Computed values

Task: estimate the HSE result for the Ni1 Pt4 V5 (101) surface [P4/mmm, No. 123] (10.5 Å slab).
Answer: theoretical band gap Eg 0.00 eV

Q: What does GGA-PBEsol give for Ge3 Se3 Sn1 Te1 [Amm2, No. 38]?
A: The volume per atom is 24.0 A^3/atom.

Q: What does r²SCAN give for a neutral cadmium-on-tellurium antisite defect (Cd_Te) (site 2 of 7) in Cd6 Hg1 Te7 [R3m, No. 160] (periodic cell with 42 atoms)?
A: The average outward displacement of the defect's nearest neighbors is -0.007 angstrom and the largest host-atom relaxation distance is 0.431 angstrom.

Q: What does LDA give for a neutral cobalt-on-hafnium antisite defect (Co_Hf) in Co5 Hf1 [F-43m, No. 216] (24-atom cell, Co-rich growth conditions) (remark: doubtful: it includes the strain energy of another functional's geometry)?
A: The formation energy E_f is 2.62 eV.

Task: estimate the optB88-vdW result for Cu4 Hg2 S3 Si2 Te5 [P1, No. 1] (remark: doubtful: it includes the strain energy of another functional's geometry).
Answer: ΔH_mix relative to Cu₂HgSiS₄ (Pmn21) and Cu₂HgSiTe₄ (Pmn21) 30.47 meV atom⁻¹

Q: What does GGA-PBEsol give for 9R-barium germanate?
A: The E_f is -2.34 eV atom⁻¹.

Q: What does r2SCAN+D3(BJ) give for antimony sulfide [P2₁/m, No. 11]?
A: The volume per atom is 25.1 A^3/atom.
In the lab, Sb2S3 (Pnma) shows a volume of 24.36 Å³/atom (diffraction).

Task: estimate the r²SCAN result for W substituting for Ta (site 2 of 2) in Ta3Ti2VC6 [P-1] (1 in 6).
Answer: near-Fermi-level density of states (DOS, window half-width ≈ 0.4 eV) 0.352 states/eV per atom

Task: estimate the HSE result for the Ba3 Ir1 O6 (010) surface [C2/m, No. 12] (6.0 Å slab) (remark: not the ground state).
Answer: theoretical band gap Eg 1.99 eV

Task: estimate the PET-OMat-S (machine-learned potential) result for In3 P2 Sb1 [Pmm2, No. 25].
Answer: bulk modulus B0 48 GPa

Task: estimate the PET-MAD-S 1.6 (machine-learned potential) result for a neutral silicon-on-tin antisite defect (Si_Sn) (next to 1 C) in C3 Ge3 Si4 Sn2 [Pm, No. 6] (supercell size: 24 atoms, reference: pure elements).
Answer: formation energy E_f -0.81 eV

Q: What does PET-OMat-S (machine-learned potential) give for a manganese substitutional on tantalum (Mn_Ta) in C15 TaCr₂ (site fraction 1/8)?
A: The ΔE_sub is 1.20 eV.

Q: What does SCAN+rVV10 give for a neutral nickel-on-selenium antisite defect (Ni_Se) in a sheet of Ni5 Se2 Si1 (supercell size: 32 atoms, reference: pure elements) (remark: doubtful: it includes the strain energy of another functional's geometry)?
A: The formation energy E_f is 3.30 eV.

Q: What does r²SCAN give for Al12 Ni1 [Im-3, No. 204]?
A: The near-Fermi-level density of states (DOS, window half-width ≈ 0.4 eV) is 0.371 states/eV per atom.

Task: estimate the r²SCAN result for a neutral silver vacancy defect (Vac_Ag) (next to 9 Ag and 3 Cu) in Ag2 Al2 Cu3 [R3m, No. 160] (periodic cell with 28 atoms) (remark: doubtful: the cell, or its vacuum, may be too small for this result).
Answer: average outward displacement of the defect's nearest neighbors -0.021 angstrom

Task: estimate the PET-OMat-S (machine-learned potential) result for the Ag2 Co1 Cu1 (11-20) surface [R3m, No. 160] (5.4 Å slab).
Answer: γ_surf 1.02 J/m²

Task: estimate the vdW-DF-cx result for a potassium substitutional on strontium (K_Sr) in O8 Sr6 Ti1 [Fm-3m, No. 225] (site fraction 1/12) (remark: doubtful).
Answer: total spin magnetic moment of the cell 0.966 μ_B

Q: What does PET-OMAD-S (machine-learned potential) give for Ga2GeSe [I-42d]?
A: The wavenumber of the lowest-lying optical phonon at the Brillouin zone centre (negative if imaginary) is 62.26 cm-1.

Task: estimate the GLLB-SC result for B2 C2 Ca1 [I4/mcm, No. 140].
Answer: theoretical band gap Eg 1.47 eV

Task: estimate the HISS result for Cu substituting for Fe in Fe2MnSnN [P4/mmm] (1 in 12) (remark: doubtful: the cell isn't fully relaxed).
Answer: near-Fermi-level density of states (DOS, window half-width ≈ 0.4 eV) 0.207 states/eV per atom, spin polarization P close to the Fermi level 50.70 %, total spin magnetic moment of the cell 54.9 μ_B and maximum atom-resolved spin moment 3.876 μ_B

Q: What does HISS give for a sheet of Pt1 S2 Se2 Sn1 [Cm, No. 8] (1 monolayer)?
A: The theoretical minimum direct band gap is 2.484 eV.

Task: estimate the PET-MAD-S 1.6 (machine-learned potential) result for the (11-20) surface of V2AlC [R3m] (8.6 Å film).
Answer: γ_surf 2.89 J/m²

Task: estimate the HSE result for a bismuth substitutional on silicon (Bi_Si) (site 1 of 3) in Ge8 Si7 Sn1 [P3m1, No. 156] (with 7.14% bismuth).
Answer: theoretical gap between the highest occupied and lowest unoccupied levels 0.000 eV

Q: What does DD-r2SCANH give for Y6ScGaN8 [R-3m]?
A: The theoretical largest eigenvalue gap in the neighborhood of the Fermi level is 1.317 eV and the theoretical gap between the highest occupied and lowest unoccupied levels is 1.317 eV.

Q: What does r²SCAN give for the Au2 Mg4 Sn1 (0001) surface [R-3m, No. 166] (7.7 Å slab)?
A: The near-Fermi-level density of states (DOS, window half-width ≈ 0.2 eV) is 0.266 states/eV per atom.

Q: What does r²SCAN give for the fluorite-type samarium dihydride (110) surface (9.6 Å slab)?
A: The work function Φ is 2.05 eV.

Q: What does vdW-DF-cx give for a neutral cesium vacancy defect (Vac_Cs) (18-fold site) in As2 Cs3 Li3 [R-3m, No. 166] (periodic cell with 32 atoms) (remark: doubtful)?
A: The total spin magnetic moment of the cell is 0.082 μ_B and the maximum atom-resolved spin moment is 0.009 μ_B.

Q: What does r²SCAN give for Ge2 In1 Pd7 [Fmmm, No. 69]?
A: The lattice constant a is 5.710 angstrom, the unit cell dimension b is 5.711 angstrom and the lattice parameter c is 19.85 angstrom.

Q: What does vdW-DF2 give for Mo3 Pt4 W1 [Fmm2, No. 42]?
A: The near-Fermi-level density of states (DOS, window half-width ≈ 0.4 eV) is 0.781 states/eV per atom and the ΔH_mix relative to MoPt (Pmma) and WPt (Pmma) is -2.128 meV atom⁻¹.

Task: estimate the r²SCAN result for Co substituting for Ru in Nb5Mn4Ru [P4/mmm] (1 in 4).
Answer: lattice constant a 3.067 angstrom, lattice parameter c 15.39 angstrom, avg. dopant–NN distance (14 neighbors) 2.863 angstrom and relative change in volume per atom -0.321 %

Q: What does HSE give for a vanadium substitutional on aluminum in magnesium aluminate [Cmcm, No. 63] (site fraction 1/12)?
A: The lattice constant a is 2.785 angstrom, the unit cell dimension b is 9.192 angstrom, the lattice parameter c is 9.394 angstrom, the avg. dopant–NN distance (6 neighbors) is 1.992 angstrom and the relative change in volume per atom is 1.194 %.

Task: estimate the r²SCAN result for the (010) surface of Mg2GeSiO6 [P21/c] (10.1 Å film).
Answer: EA 3.21 eV